Computed values

| Compound | Symmetry | Theory | Remark | B/G | Longitudinal sound velocity [km/s] | Shear wave velocity [km/s] | Average sound velocity [km/s] | Debye temperature [K] | Minimal lattice thermal conductivity (k_min) [W m-1 K-1] | measured |
|---|---|---|---|---|---|---|---|---|---|---|
| Hf2PdGa | Amm2 | r2SCAN | metallic, and in good metals electrons carry most of the heat | 2.53 | 4.30 | 2.19 | 2.45 | 276 | 0.69 | - |
| Ba2AgZn6Al | C2/m | r2SCAN | metallic, and in good metals electrons carry most of the heat | 2.68 | 3.55 | 1.77 | 1.99 | 208 | 0.49 | - |
| IrZn2 | Cmcm | r2SCAN | metallic, and in good metals electrons carry most of the heat | 2.47 | 4.63 | 2.37 | 2.66 | 332 | 0.91 | - |
| SrCo3P2 | C2/m | r2SCAN | metallic, and in good metals electrons carry most of the heat | 1.43 | 5.40 | 3.25 | 3.59 | 433 | 1.1 | - |
| CaMo2O5(SeO3)2 | P-1 | r2SCAN+rVV10 | - | 1.52 | 4.39 | 2.60 | 2.88 | 357 | 0.92 | - |
| Sn3(P2O7)2 | P-1 | r2SCAN+rVV10 | - | 1.51 | 4.90 | 2.90 | 3.22 | 387 | 0.97 | - |
| SrIrO4 | Pbcm | r2SCAN | - | 2.05 | 5.38 | 2.92 | 3.26 | 418 | 1.2 | - |
| Cu2CrTi3S8 | R-3m | r2SCAN | metallic, and in good metals electrons carry most of the heat | 2.30 | 6.28 | 3.29 | 3.68 | 421 | 1.1 | - |
| Sc3IrPd2 | P4/mmm | r2SCAN | metallic, and in good metals electrons carry most of the heat | 3.00 | 4.80 | 2.30 | 2.59 | 298 | 0.78 | - |
| Ti12AuGa3 | Pmmm | r2SCAN | metallic, and in good metals electrons carry most of the heat | 1.61 | 5.97 | 3.48 | 3.86 | 454 | 1.1 | - |
| La2Rh4ZnGa3 | P-4m2 | r2SCAN | metallic, and in good metals electrons carry most of the heat | 4.07 | 4.39 | 1.89 | 2.14 | 239 | 0.64 | - |
| LuCoGa5 | P4/mmm | r2SCAN | metallic, and in good metals electrons carry most of the heat | 1.66 | 4.65 | 2.69 | 2.99 | 350 | 0.87 | Debye temperature = 344 K (calorimetric, T^3 term of heat capacity from earlier work) |
| Y2RhIr4B4 | Fmmm | r2SCAN | metallic, and in good metals electrons carry most of the heat | 1.89 | 5.59 | 3.12 | 3.47 | 432 | 1.1 | - |
| Nb3W2Mo2 | P-1 | r2SCAN | metallic, and in good metals electrons carry most of the heat | 2.70 | 5.48 | 2.73 | 3.06 | 357 | 0.94 | - |
| Sc6Os7Al16 | Fm-3m | r2SCAN | metallic, and in good metals electrons carry most of the heat | 1.75 | 6.09 | 3.46 | 3.85 | 453 | 1.1 | - |
| ZrMo2O8 | C2/m | r2SCAN+rVV10 | - | 1.13 | 3.95 | 2.52 | 2.77 | 340 | 0.85 | - |
| Mg4Pd5Sb4 | R3m | r2SCAN | metallic, and in good metals electrons carry most of the heat | 2.82 | 4.41 | 2.17 | 2.43 | 268 | 0.67 | MgPd1.25Sb (alloy, F-43m): Debye temperature = 287 K (calorimetric, low-temperature heat capacity) |
| Pd2Te3 | P-3m1 | r2SCAN+rVV10 | metallic, and in good metals electrons carry most of the heat | 2.71 | 3.66 | 1.82 | 2.04 | 213 | 0.50 | - |
| Zr4NbNi4P4 | I4/m | r2SCAN | metallic, and in good metals electrons carry most of the heat | 1.84 | 6.69 | 3.76 | 4.18 | 510 | 1.3 | - |
| Sr5Sb3 | P63/mcm | r2SCAN+rVV10 | metallic, and in good metals electrons carry most of the heat | 1.49 | 3.75 | 2.24 | 2.47 | 223 | 0.42 | - |
| Sr2YZrAs4 | P2/m | r2SCAN+rVV10 | metallic, and in good metals electrons carry most of the heat | 1.85 | 4.70 | 2.63 | 2.93 | 294 | 0.63 | - |
| Ta2V3Ga | R-3m | r2SCAN | metallic, and in good metals electrons carry most of the heat | 2.61 | 5.24 | 2.64 | 2.96 | 358 | 0.97 | - |
| Zn2Al7 | P-31m | r2SCAN | metallic, and in good metals electrons carry most of the heat | 2.57 | 6.08 | 3.08 | 3.45 | 410 | 1.1 | - |
| Cu3MgV4O14 | P1 | r2SCAN | - | 2.39 | 5.65 | 2.92 | 3.27 | 411 | 1.1 | - |